crystal  symmetry  functional  result  experimental value
SnO  P21/c  r2SCAN+rVV10  mean atomic volume 19.2 Å³ per atom  SnO (P4/nmm): volume 18.13 Å³/atom (296 K, diffraction)
hexagonal titanium dibromide  P6$_3$/mmc  optB86b-vdW  ΔH$_f$ -1.18 eV atom⁻¹  TiBr2 (P-3m1): formation enthalpy -402 kJ/mol, or -1.39 eV/atom (298 K)